Simulation summary

| Crystal | Space group | Case | Method | Calculated smallest direct gap [eV] | measured |
|---|---|---|---|---|---|
| ordered Hf₀.₅Zr₀.₅O₂ | I4̄m2, tetragonal | - | DFT-HSE06 | 5.905 | - |
| ordered W₀.₅Mo₀.₅Se₂ | - | nanosheet | HSE06@PBE | 1.997 | - |
| ZnH₂O₂ | - | nanosheet | MS2 | 2.582 | - |
| ordered HgS₀.₅Se₀.₅ | P4̄m2, tetragonal | ε_biax = +1% in the (001) plane, all other strains zero | PBEsol0 | 0.590 | - |
| NaYZr₂O₆ | Fm3̄m, cubic | - | HSE06@PBE | 4.343 | - |
| PbO | P63mc | - | HSE06@PBE | 2.775 | PbO (P4/nmm): smallest direct gap 2.84 eV (300 K, optical absorption) |
| InAlN2 | P3m1 | -1% biaxial strain in the (0001) plane | DFT (LDA) | 1.036 | Al0.5In0.5N (alloy, wurtzite, P63mc): optical gap 2.56 eV (film, sputtered on sapphire, degenerate n-type 10^20-10^21 cm-3, Burstein-Moss shifted) |
| ordered AlP₀.₅As₀.₅ | R3m, rhombohedral | biaxially strained by +0.75% in the (112̄0) plane | DFT-PBE | 1.998 | - |
| ordered GeS₀.₂Te₀.₈ | Cm, monoclinic | biaxially strained by -1.2% in the (001) plane | HSE06@PBE | 0.962 | - |
| PbSi₄C₅ | I4̄, tetragonal | - | HSE06@PBE | 3.331 | - |
| ordered Ga₀.₆Al₀.₄Sb | Imm2, orthorhombic | - | DFT-PBEsol | 0.496 | Ga0.6Al0.4Sb (alloy, F-43m): band gap 1.16 eV (300 K, cast ingot, p-type 8.6e17 to 2.8e18 cm-3, optical) |
| LaYAl₂O₆ | Imm2, orthorhombic | - | DFT-PBE | 4.227 | - |
| tetragonal BaTiO3 | P4mm | - | GW (G₀W₀@PBE) | 3.723 | smallest direct gap 3.13 eV (tetragonal, single crystal, 298 K, from k^2 extrapolation, optical absorption edge) |
| wurtzite GaP | - | +1.8% [0001]/[112̄0] shear strain | revPBE | 1.291 | GaP (P63mc): band gap 2.19 eV (nanostructure, film, 10 K, photoluminescence excitation) |
| GeSi₅C₆ | P3m1, trigonal | at 6 GPa | DFT-PBE | 3.112 | - |
| MgCd₂S₃ | P3m1, trigonal | - | WC | 1.456 | - |
| ordered Sn₀.₂Si₀.₈C | Cm, monoclinic | under uniaxial strain of +1% in the [010] direction | PBEsol+D3(BJ) | 1.335 | - |
| MgZnTe2 | P3m1 | -1% biaxial strain in the (0001) plane | DFT-HSE06 | 2.143 | - |
| ordered Sc₀.₈In₀.₂N | Immm, orthorhombic | under uniaxial strain of +1.2% in the [001] direction | PBE0 | 2.552 | - |
| GeZrSi2O8 | I-4m2 | - | PBE0@PBE | 3.959 | - |
| K₂MgF₄ | I4/mmm, tetragonal | - | HSE06@PBE | 9.045 | - |
| PbMg₃S₄ | R3m, rhombohedral | at 4 GPa | DFT-PBE | 1.694 | - |
| ordered In₀.₅Al₀.₅P | P4̄m2, tetragonal | - | GW (G₀W₀@PBE) | 2.474 | In0.5Al0.5P (alloy, F-43m): smallest direct gap 2.69 eV (film, 5 K) |
| MgGeAs₂ | Pna2₁, orthorhombic | - | PBE0@PBE | 2.159 | - |